Computed values

Within PBE, AlAsO4 (P2_1/c, monoclinic) is found to have a bulk modulus of 196 GPa. In experiments on AlAsO4 (trigonal, P3121), the bulk modulus is 36 GPa.

Bi2Lu3PtTm3 (P-62m, hexagonal) was studied in r2SCAN, where its bulk modulus equals 70 GPa.

PbPd2O2 (C2/c) (no spin) was studied in r2SCAN, where its bulk modulus equals 85 GPa.

Within r2SCAN, SrAgPb (P-6m2) is found to have a bulk modulus of 41 GPa.

CrNaO6Si2 (C2/c, monoclinic) was studied in PBE, where its bulk modulus equals 118 GPa. Experimentally, CrNaO6Si2 (C2/c) has a bulk modulus of 127.5 GPa (single crystal, single-crystal X-ray P-V data to 9.28 GPa).

TaWZr (Imma, orthorhombic) was studied in PBE, where its bulk modulus equals 182 GPa.

Within r2SCAN+U, double perovskite Ba2CaO6W (Fm-3m, cubic) is found to have a bulk modulus of 125 GPa.

Fe4S5Sb3 (P1, triclinic) was studied in PBE, where its bulk modulus equals 120 GPa.

Within r2SCAN+rVV10, CdK2Pb (Cmcm, orthorhombic) is found to have a bulk modulus of 15 GPa.

Within r2SCAN+rVV10, Na2O6TeTi (R3, rhombohedral) is found to have a bulk modulus of 93 GPa.

Within r2SCAN, C5LuTi4 (R-3m, rhombohedral) is found to have a bulk modulus of 231 GPa.

K2Mg2O9W2 (P321, trigonal) was studied in r2SCAN+rVV10, where its bulk modulus equals 86 GPa.